First-principles data

| Compound | Space group | Case | measured | Theory | Result |
|---|---|---|---|---|---|
| Cu2 Ni1 Sc3 | Cmmm, no. 65 | +3% (001) biaxial strain, out-of-plane dimension fixed | - | HSE06 | theoretical energy band gap 0.00 eV |
| Al1 As2 Ga3 P2 | R3m, no. 160 | - | - | PBEsol | theoretical direct gap E$_g$,dir 1.083 eV |
| ordered YSb$_{0.25}$As$_{0.75}$ | Pm$\bar{3}$m, no. 221 | - | - | r2SCAN | polycrystalline shear wave velocity 3.039 km/s; θ$_D$ from elastic constants 337.7 K |
| tetragonal YSF | - | - | YSF (P63/mmc): volume = 19.75 Å³/atom (diffraction) | vdW-DF-cx | mean atomic volume 15.9 Å3/atom |
| Y2LuAlO6 | R-3 | - | - | PBEsol | average electron effective mass 0.53 m0 |
| Mo1 N2 Ta1 | Pmm2, no. 25 | - | - | MACE-MPA-0 (machine-learned potential) | mean atomic volume 10.5 Å3/atom |
| K2NaIrH6 | Fm-3m | -1.6% biaxial strain in the (110) plane | - | PET-MAD-S 1.6 (machine-learned potential) | mean atomic volume 12.8 Å3/atom |
| Cs2 Lu1 S4 Sc1 | P$\bar{3}$m1, no. 164 | - | - | r2SCAN | formation energy -2.05 eV atom⁻¹ |
| Al3 Cu2 Pd1 Sc2 Zr1 | Amm2, no. 38 | - | - | AM05 | mean atomic volume 16.7 Å3/atom |
| Ag2 Ca1 S2 | P$\bar{3}$m1, no. 164 | - | - | SCAN+rVV10 | mean atomic volume 20.4 Å3/atom |
| Fe2 Ni1 Pt3 | C2/m, no. 12 | - | - | HSE06 | net magnetic moment μ 1.55 μB per atom |
| TiSn2Se6 | C2/m | -3% biaxial strain in the (001) plane | - | optB88-vdW | density of electronic states g(E) within roughly 0.2 eV on either side of the Fermi level 0.345 states/eV per atom; strain-induced change in total energy 11.13 meV/atom; average in-plane stress (tensile positive) -2.348 GPa |
| cotunnite HfO2 | Pnma | +2.4% biaxial strain in the (001) plane | unstrained HfO2 (P21/c): volume = 11.53 Å³/atom (diffraction) | LDA | mean atomic volume 9.8 Å3/atom |
| SrCdO2 | Pnma | - | - | SevenNet-0 (machine-learned potential) | formation energy -1.92 eV atom⁻¹ |
| C54 TiSi$_2$ | Fddd, no. 70 | -2.4% isotropic strain within the (001) plane | - | r2SCAN | density of electronic states g(E) within roughly 0.2 eV on either side of the Fermi level 0.341 states/eV per atom; strain-induced change in total energy 18.61 meV/atom; average in-plane stress (tensile positive) -9.562 GPa |
| Ti6ZnGa | Pm-3 | - | - | r2SCAN | electron-phonon mass enhancement parameter λ 0.184; electron mean free path λ (300 K) 6.824 nm |